First-principles data

Li2SiO3 (space group Cmc21), -0.8% (100) biaxial strain by LDA -> lattice parameter a 9.306 Å, b 5.249 Å, lattice parameter c 4.575 Å, calculated density 2.674 g/cm^3, mean nearest-neighbor separation 1.705 Å, d_min(Li–first shell) 1.881 Å; vs observed: Li2SiO3 (Cmc21): a = 9.36, b = 5.395, c = 4.675 Å (diffraction, on the paper's own axes); unstrained Li2SiO3 (Cmc21): density = 2530 kg/m³ (298 K, theoretical density)
cubic MoC by MACE-MPA-0 (machine-learned potential) -> formation energy 0.17 eV per atom; vs observed: MoC (phase not stated): formation enthalpy = -2 kcal/mol (298 K)
RuRhAl2 (space group Fm-3m) by PET-MAD-S 1.6 (machine-learned potential) -> atomic volume 13.3 Å^3/atom
TaAl (space group Cmmm) by revTPSS -> formation energy -0.22 eV per atom; vs observed: TaAl (phase not stated): formation enthalpy = -19.2 kcal/mol (298 K)
BiSbSe3 (space group R3m) by PBEsol+D3(BJ) -> formation energy -0.31 eV per atom
SrBaHf2O6 (space group P4/mmm) by r2SCAN -> computed band gap 4.27 eV
WMoN (space group I41md) by PBEsol -> atomic volume 11.9 Å^3/atom
VO2 (space group I41/amd), at 3 GPa by PBE+U -> maximum local spin moment 1.022 μ_B
Cs2MnSnTe4 (space group Fddd), uniaxial strain ∥ [010]: +1.2% by PBE -> d_max from Cs to its first coordination shell 4.212 Å, mean lateral strain ε_lat -0.297 %
LiAgTaNbO6 (space group R3), on the lattice of NaLiTaNbO6 by PBEsol -> computed E_g (direct) 2.080 eV
Ti4MoC5 (space group R-3m), uniaxial strain ∥ [0001]: +0.5% by PBE -> mean density of states in a window of roughly ±0.2 eV centred on E_F 0.252 states/eV per atom, E(ε) − E(0) 0.304 meV per atom, uniaxial normal stress (compression negative) 2.191 GPa
TiVO4 (space group I-4m2), -2% biaxial strain in the (110) plane by LDA -> mean density of states in a window of roughly ±0.2 eV centred on E_F 0.527 states/eV per atom, spin polarization near E_F 86.90 %, maximum local spin moment 0.820 μ_B
Ga3PAs2 (space group Imm2), on the lattice of In3PAs2 by PBE -> mean nearest-neighbor separation 2.607 Å, ⟨d_NN⟩ (Ga site, 4-fold coordination) 2.646 Å
Mn3Co6Zn2Sb (space group P-3m1) by PBEsol (remark: doubtful: it includes the strain energy of another functional's geometry) -> formation energy -0.03 eV per atom
CuIn (space group R-3m) by LDA (remark: doubtful: it includes the strain energy of another functional's geometry) -> formation energy 0.17 eV per atom
Ge2ZrTiO6 (space group Pmm2), at 12 GPa by MACE-MPA-0 (machine-learned potential) -> atomic volume 12.6 Å^3/atom